Calculated properties

compound  symmetry  system  method  remark  result  expt.
Hf1 Mo1 N2  #164  P-3m1 atomic arrangement with 8% mixed pairs  DFT (r2SCAN)  -  density of states within about 0.4 eV of the Fermi level 0.401 states/eV per atom  -
Ir3 O8 Rh1  #65  -  vdW-DF  -  density of states within about 0.4 eV of the Fermi level 0.526 states/eV per atom; shear modulus (Hill average) 97.30 GPa; Young's modulus (Hill average) 257.1 GPa; Poisson's ratio (Hill average) 0.321; longitudinal speed of sound in a polycrystal 6.085 km/s; transverse speed of sound in a polycrystal 3.123 km/s  -
Hf1 N6 Ti2 V3  #12  under uniaxial strain of -1% in the [001] direction  DFT-PBEsol  -  density of states within about 0.4 eV of the Fermi level 0.550 states/eV per atom; energy relative to the unstrained cell 1.734 meV/atom; uniaxial stress, positive in tension -5.846 GPa  -
HfCoNiSi2  Cmme  -  DFT-PBE  -  density of states within about 0.4 eV of the Fermi level 0.576 states/eV per atom  -
Fe1 O4 V1  #71  -  DFT-PBEsol  -  density of states within about 0.4 eV of the Fermi level 0.711 states/eV per atom; largest spin moment on one atom 1.627 μB  Fe1 O4 V1 (P-1): ordered moment 4.51 μB (for Fe, the largest of three sites, along the ellipse's major axis, at 2 K, by neutron diffraction)
ordered Hf0.25Ti0.75Si2  #21  -1% isotropic strain within the (001) plane  DFT-PBEsol  -  density of states within about 0.4 eV of the Fermi level 0.325 states/eV per atom  -
Nb2W2S7Se  P3m1  -3% uniaxial strain along [1-100]  DFT (LDA)  -  density of states within about 0.4 eV of the Fermi level 0.363 states/eV per atom  -
C4 Hf1 Ta2 W1  #160  -3% isotropic strain within the (0001) plane  LAK  -  density of states within about 0.4 eV of the Fermi level 0.274 states/eV per atom  -
Se5 Ta2 Te3 W2  #156  +4.5% isotropic strain within the (0001) plane  DFT (LDA)  doubtful: the average over energy may be far from the value at the Fermi level itself, and can even change the other way  density of states within about 0.4 eV of the Fermi level 0.375 states/eV per atom  -
B6 La3 Ru8  #69  sheared by +5.4% between the [100] and [001] axes  DFT-PBE  -  density of states within about 0.4 eV of the Fermi level 0.692 states/eV per atom; energy relative to the unstrained cell 9.538 meV/atom; shear stress 4.117 GPa  -
Li2 O8 Pd3 Se1  #166  constrained to the Li2Pd3TeO8 lattice  r2SCAN+rVV10  -  density of states within about 0.4 eV of the Fermi level 0.383 states/eV per atom  -
Sc3Co2Ge3  Cmcm  -  LAK  -  density of states within about 0.4 eV of the Fermi level 0.570 states/eV per atom  -